* NiV₂O₆, nanosheet, strained +1.5% along both in-plane axes: PBEsol (remark: doubtful) calculated band gap 0.67 eV
* ZrTa₂N₃ (C2/m, no. 12): PET-MAD-S 1.6 (machine-learned potential) volume 11.2 Å³ per atom
* pyrite FeS₂: PBEsol volume 12.6 Å³ per atom [experiment: volume 13.24 Å³/atom (diffraction)]
* TaRu₃ (Pm3̄m, no. 221): vdW-DF2 density of states within about 0.2 eV of the Fermi level 1.278 states/eV per atom, mean Fermi velocity 4.381 10⁵ m/s
* MgGaAlO4 (Imma), -2.4% uniaxial strain along [100], other dimensions held: PBE+D4 mean electron effective mass 0.33 electron masses
* ZnSn₅O₆ (Cm, no. 8): MACE-MPA-0 (machine-learned potential) lowest optical phonon at the zone centre (negative if imaginary) 38.78 cm⁻¹
* Cd₂WMoO₈ (P2, no. 3), -2.4% uniaxial deformation along [001]: PBE+rVV10L energy relative to the unstrained cell 3.321 meV/atom, uniaxial stress, positive in tension -3.311 GPa
* Na₃CdNi₂F₉ (P4/mmm, no. 123): PBE+U lattice constant a 4.167 Å, lattice constant c 12.46 Å